DFT results

crystal, symmetry, functional, remark, result, experiment
Na4Mn3US8, R-3m, r2SCAN, -, states at Fermi level with spin-orbit coupling 0.15 per eV per atom, -
Fe2Pt3Al, Cmmm, r2SCAN, -, volume 14.1 Å³/atom, -
C5H6BrClN4, C2/c, r2SCAN+rVV10, -, quadrupole coupling size (Cl) 68.5 MHz; highest NQR line (Cl) 34.4 MHz, -
TaMoCo4, F-43m, r2SCAN, -, plasma frequency 3.39 eV; rms Fermi velocity 2.85 ×10⁵ m/s; resistivity times mean free path 12.8 ×10⁻¹⁶ Ω m²; spin polarisation of current 22 %, -
AuSb2Xe2F12, P-1, r2SCAN+rVV10 shifted to the HSE06 gap, -, calculated onset above band gap 0.03 eV; onset of direct absorption at 10 per μm 3.72 eV; direct absorption at 589 nm 0.00 per μm; efficiency of an ideal solar cell 0.5 μm thick by direct absorption 3.7 %, -
HoBi(AsO4)2, I-4m2, r2SCAN, -, volume 13.6 Å³/atom, -
BiB2O4F, P32, HSE06, -, calculated least direct gap 5.95 eV; calculated band gap with spin-orbit coupling 5.02 eV; calculated least direct gap with spin-orbit coupling 5.04 eV, "band gap = 4.43 eV (powder, 295 K, UV-Vis diffuse reflectance)"
Hf3C2, R-3m, r2SCAN, -, elastic constant (C11) 391 GPa; elastic constant (C12) 84.5 GPa; elastic constant (C13) 64.1 GPa; elastic constant (C33) 340 GPa; elastic constant (C44) 35.7 GPa; elastic constant (C14) -33.3 GPa, -
Ba2MnZrS6, P2_1/c, r2SCAN, -, states at the Fermi level 0.11 per eV per atom, -
C7H7N3, Pca2_1, r2SCAN+rVV10, -, energy above hull 174 meV/atom; cohesive energy 5.01 eV/atom; density 1.39 g/cm³, -
BaAg2SnTe3S, P1, r2SCAN+rVV10 shifted to the HSE06 gap, -, refractive index at 589 nm (at 37° from c) 3.05; refractive index at 589 nm (at 53° from c) 3.29; refractive index at 589 nm (at 36° from a) 3.62, -
Sb3O2S3, I4/mmm, r2SCAN+rVV10, -, states at Fermi level with spin-orbit coupling 0.018 per eV per atom, -
Rb3Ca2RhO6, C2/m, r2SCAN, -, magnetic moment 0.17 μB/atom, -
LaPtAl5, P4/mmm, r2SCAN, -, mean interband ε2 from 800 to 2500 nm 22, -
Ca3YTi4O12, Pm, r2SCAN+U, -, volume 11.2 Å³/atom, -
Ag5Al4, P-1, r2SCAN, -, bulk modulus 106 GPa, -
Cs3Cd(NO3)I4, Pnma, r2SCAN+rVV10, -, "electrons per atom (filled shells, I 5p) 5.6; band centre from the valence band top (filled shells, I 5p) -0.90 eV; electrons per atom (filled shells, O 2p) 4.5; band centre from the valence band top (filled shells, O 2p) -3.36 eV", -
Pd7Zn, Fm-3m, r2SCAN, -, mean Bader basin volume (Pd) 15.2 Å³; mean Bader basin volume (Zn) 11.2 Å³, -
KCeNiS3, Cmcm, r2SCAN, -, other spins edge below the valence band top 0.42 eV; other spins edge above the conduction band bottom 0.41 eV, -
Au6ZnSn, C2/m, r2SCAN, elastically unstable, elastic constant (C46) 1.6 GPa, -
ScPd2Ga, P6_3/mmc, r2SCAN, -, "electrons per atom (filled shells, Ga 4p) 2.3; band centre from the Fermi level (filled shells, Ga 4p) -3.12 eV", -
perovskite NaOsO3, -, r2SCAN, -, electron density of states mass 1.7 m_e; effective density of conduction states at 300 K 5.4e+19 per cm³; distance to the next conduction band of its spin 0.00 eV; hole mass 2.5 m_e; hole density of states mass 6.1 m_e; effective density of valence states at 300 K 3.8e+20 per cm³, -
MgNi4B4, P42/n, r2SCAN, -, width of hyperbolic range 0.00 eV; mean interband ε2 from 800 to 2500 nm 37, -
C22H24N6O12Zn2, P-1, HSE06, -, calculated band gap 4.96 eV, -